Computed values

Formula; Space group; System; Method; Result; experiment
alpha-gallium nitride; -; -; vdW-DF2; formation energy -0.35 eV per atom; formation enthalpy -37.7 kcal/mol (N2 equilibrium pressure)
CdCl2-type nickel iodide; No. 166; -; vdW-DF3-opt2; Ni spin moment 1.18 Bohr magnetons; ordered moment 1.6 μB (for Ni, 4.2 K, neutron diffraction)
β-dimolybdenum nitride; -; -; HSEsol; net magnetic moment μ 0.00 μB per atom; -
rock-salt hafnium nitride; -; -; optB86b-vdW; "effective isotropic shear modulus μ 160 GPa; orientation-averaged Young's modulus 404 GPa; ν_iso 0.264; single-crystal elastic constant C11 626 GPa; single-crystal elastic constant C12 114 GPa; single-crystal elastic constant C13 114 GPa"; shear modulus 202 GPa (cubic), Young's modulus 464 GPa (NaCl type), Poisson's ratio 0.25 (cubic), C11 679 GPa (rock salt), C12 119 GPa (295 K, neutron scattering)
GdAl2; Fd-3m; -; rev-vdW-DF2; "effective isotropic shear modulus μ 61.1 GPa; orientation-averaged Young's modulus 145 GPa; ν_iso 0.188; single-crystal elastic constant C11 165 GPa; single-crystal elastic constant C12 33.7 GPa; single-crystal elastic constant C13 33.7 GPa"; C11 169.3 GPa (4 K, measured elastic constants), C12 34.92 GPa (4 K, measured elastic constants)
antifluorite sodium selenide; -; structure from r2SCAN with the rVV10 vdW correction; TASK; computed VBM–CBM gap 4.66 eV; -
orthorhombic titanium oxybromide; No. 59; geometry from r2SCAN+U with rVV10 dispersion; CAM-B3LYP; computed minimum direct band gap 5.84 eV; optical gap 2.0 eV (roughly, between 4 and 300 K, by optical transmittance, on a single crystal)
BaPd(IO3)4; P1; -; HSE06, corrected for spin-orbit coupling; computed minimum direct band gap 3.90 eV; band gap 1.97 eV (UV-vis diffuse reflectance)